Simulation summary

Within HSE06, cubic Ni<sub>2</sub>AuGa in Fm-3m is found to have a frequency of the lowest Γ-point optical mode (negative values denote imaginary frequencies) of 144.4 cm-1.
Within PET-OMAD-S (machine-learned potential), Li6SbAs in P-6m2 (1 + 1 superlattice) is found to have an elastic Debye temperature θ<sub>D</sub> of 378.8 K.
In experiments on unstrained CrSi2 (P6222), the smallest direct gap is 0.67 eV (optical absorption). Within MN12-L, hexagonal chromium disilicide (under biaxial strain of -1% in the (0001) plane) is found to have a computed lowest direct bandgap of 1.169 eV.
In the lab, WSe2 (P63/mmc) at ambient pressure shows a volume of 20.15 Å³/atom (diffraction). 2H-tungsten diselenide in P6<sub>3</sub>/mmc (at p = 1.5 GPa) was studied in r²SCAN+D3(BJ), where its volume equals 19.9 Å3/atom.
Within PBEsol, Ta2CrMn2Re in C2/m (remark: without LO-TO splitting) is found to have a highest Γ-point phonon frequency of 363 cm-1.
Within AM05, orthorhombic LiCu<sub>3</sub> in Pmm2 is found to have a computed E<sub>g</sub> of 0.00 eV.
tetragonal BaZnIn<sub>3</sub> in I4mm was studied in MS-PBEl, where its heat of formation equals -0.42 eV per atom.
tetragonal GaAl<sub>2</sub>P<sub>2</sub>As in I-4m2 was studied in PBEsol+D3, where its computed lowest direct bandgap equals 1.622 eV.